Bi2GeO5 (Cmc21) by PBEsol -> onset of strong absorption (10 per μm) 3.744 eV, reflectance at 589 nm 18.89 %, refractive index at 589 nm 2.538, extinction coefficient at 589 nm 0.000, refractive index at 193 nm 2.408, extinction coefficient at 193 nm 1.503
Cr3Al2B2 (Cmmm), biaxial ε∥ = +2%, (001) plane by PBEsol+DMFT (remark: not the ground state) -> largest lasting moment of a d shell in the paramagnet 2.624 μB, largest instantaneous moment of a d shell 3.076 μB
MnPd5Si (P4/mmm), +3.6% biaxial strain in the (001) plane, other dimensions held by PBEsol -> mean distance to the nearest neighbour 2.565 Å, shortest distance from Si to its first shell of neighbours 2.469 Å, longest distance from Si to its first shell of neighbours 2.469 Å
CaIn2SiO6 (Cc), pressure: 4 GPa by r²SCAN -> electron effective mass 0.37 m_e
InYPo2 (R-3m) by HSE06 -> computed band gap 0.00 eV
Nb3Mn5Co3Al (P3m1) by vdW-DF-cx -> density of states within about 0.4 eV of the Fermi level 1.212 states/eV per atom
MoCr4Al (F-43m), +1.5% uniaxial strain along [110] by PBEsol+DMFT -> largest lasting moment of a d shell in the paramagnet 0.159 μB, largest instantaneous moment of a d shell 1.947 μB, mass enhancement of the quasiparticles 1.232
Co2GaGe (Fm-3m), +0.75% uniaxial strain parallel to [111] by PBEsol -> volume 11.7 Å³/atom
MgSn3C4N8 (R-3m) by PET-MAD-S 1.6 (machine-learned potential) -> shear modulus (Hill average) 23.25 GPa, Young's modulus (Hill average) 62.30 GPa, elastic constant C11 85.64 GPa, elastic constant C12 33.21 GPa, elastic constant C13 55.25 GPa, elastic constant C33 175.9 GPa
molybdenum(IV) sulfide (P-6m2) by rVV10 -> computed band gap 1.01 eV
NiAgPd2Al2 (P3m1) by SCAN+rVV10 -> density of states within about 0.2 eV of the Fermi level 0.411 states/eV per atom
RaSiCl6 (R-3) by MS1 -> electron effective mass 0.61 m_e
GdHgAsO (P4/nmm) by v2-sregTM -> hole mass (harmonic mean over directions) 0.250 m_e, largest spin moment on one atom 6.778 μB
Nb2Pd (Fmmm) by HSE06 -> transverse speed of sound in a polycrystal 2.627 km/s, elastic Debye temperature 344.4 K
Ti2Co3Ge (P6_3/mmc) by PBEsol -> volume 12.3 Å³/atom
Hf6AlGaN (P3m1), constrained to the Hf6InGaN lattice by PET-OMat-S (machine-learned potential) -> shear modulus (Hill average) 57.49 GPa, Young's modulus (Hill average) 147.3 GPa, elastic constant C11 198.7 GPa, elastic constant C12 78.05 GPa, elastic constant C13 67.02 GPa, elastic constant C33 188.0 GPa
ordered Zn0.25Mg0.75S (P-43m) by r²SCAN -> Poisson's ratio (Hill average) 0.262, longitudinal speed of sound in a polycrystal 4.809 km/s, transverse speed of sound in a polycrystal 2.731 km/s, elastic Debye temperature 308.9 K
MgMnZn2N (P4/mmm), on the lattice of MgMnNi2N by HSE06 -> magnetic moment 0.57 μB/atom
La3Ni2O6 (I4/mmm) by r²SCAN -> formation energy -2.76 eV/atom
Ca6Y2O (Fm-3m) by HSE06 -> density of states within about 0.2 eV of the Fermi level 0.829 states/eV per atom
chalcopyrite LISe by HSE06 -> computed band gap 2.61 eV [lab value: LiInSe2 (Pna21): band gap 2.85 eV]
Au4Ag4Ge (I4/mmm) by MACE-MPA-0 (machine-learned potential) -> shear modulus (Hill average) 17.97 GPa, Young's modulus (Hill average) 50.69 GPa, elastic constant C11 116.7 GPa, elastic constant C12 75.62 GPa, elastic constant C13 90.46 GPa, elastic constant C33 107.0 GPa
TaV2Ni6Zn3 (Cmmm) by PBEsol -> formation energy -0.26 eV/atom
Co3AsO8 (R-3m), pressure: 20 GPa by revTPSS -> density of states within about 0.4 eV of the Fermi level 0.551 states/eV per atom, spin polarisation near the Fermi level -76.36 %, largest spin moment on one atom 0.525 μB
Sn5Ge10Pb (P3m1) by r²SCAN -> formation energy 0.11 eV/atom
AlCrNi2C (P4/mmm) by PET-OMat-S (machine-learned potential) -> shear modulus (Hill average) 102.0 GPa, Young's modulus (Hill average) 260.6 GPa, elastic constant C11 357.8 GPa, elastic constant C12 103.5 GPa, elastic constant C13 93.41 GPa, elastic constant C33 475.8 GPa
Co2Pt5Ni3 (C2/m), biaxial ε∥ = +1.6%, (001) plane by PET-OMat-S (machine-learned potential) -> volume 13.6 Å³/atom
Sn4Ge3Si3 (Imm2), -1.5% biaxial strain in the (001) plane by LDA -> volume 24.8 Å³/atom
rutile tantalum(IV) oxide, +1.5% uniaxial strain parallel to [100] by v2-sregTM -> computed band gap 0.00 eV [lab value: TaO2 (P42/mnm): band gap 0.3 eV (film, spectroscopic ellipsometry)]
ordered Mg0.5Zn0.5SiO3 (P3m1) by PBEsol -> hole mass (harmonic mean over directions) 1.565 m_e, median energy of the optical transitions 9.700 eV
LaFe (Cmcm) by PBEsol (remark: doubtful: it relaxed to a cell whose proportions differ from the given one's by over 8%) -> density of states within about 0.2 eV of the Fermi level 1.069 states/eV per atom, mean Fermi velocity 2.372 10⁵ m/s, spin polarisation near the Fermi level -43.25 %, shear modulus (Hill average) 14.47 GPa, Young's modulus (Hill average) 39.41 GPa, largest spin moment on one atom 1.192 μB
Nb8Re (I4/mmm), pressure: 16 GPa by LDA -> density of states within about 0.2 eV of the Fermi level 1.011 states/eV per atom